crystal & symmetry & case & theory & result & experiment \\
\hline
C2 Mg1 & - & (110) surface slab, about 14 Å thick, with silicon in place of the outermost carbon & HSEsol & valence band maximum below the vacuum level 5.99 eV & - \\
(001)-oriented Ti8 Zn1 surface & No. 139 & t_film = 5.9 Å & BEEF-vdW & DOS within ~0.2 eV of EF 1.568 states/eV per atom & - \\
ordered PtSe1.5Te0.5 & - & point defect v_Pt^× (next to 5 Se and 1 Te) in a sheet, cell size N_atoms = 24 & HLE17 & theoretical HOMO-LUMO gap 0.000 eV & - \\
O3 W1 & No. 221 & - & HSEsol & theoretical band gap Eg 1.58 eV & O3 W1 (monoclinic, P21/c): band gap = 2.61 eV (powder, UV-vis diffuse reflectance) \\